1. ilmenite-type LN (space group R-3): DFT-HSE06 net magnetization 0.00 μB per atom
2. zinc-blende cadmium selenide: r2SCAN+rVV10 K_0 54 GPa [measured: CdSe (wurtzite, P63mc): bulk modulus 53 GPa]
3. Ba2AuCd5 (space group Cmcm): DFT-r2SCAN theoretical density 7.42 g/cc, energy relative to competing phases 24 meV atom⁻¹, cohesive energy (E_coh) 2.01 eV atom⁻¹, density of states at the Fermi level 0.60 per eV per atom
4. AlGeTe (space group R-3m): r2SCAN+D4 theoretical density 4.45 g/cc, energy relative to competing phases -36 meV atom⁻¹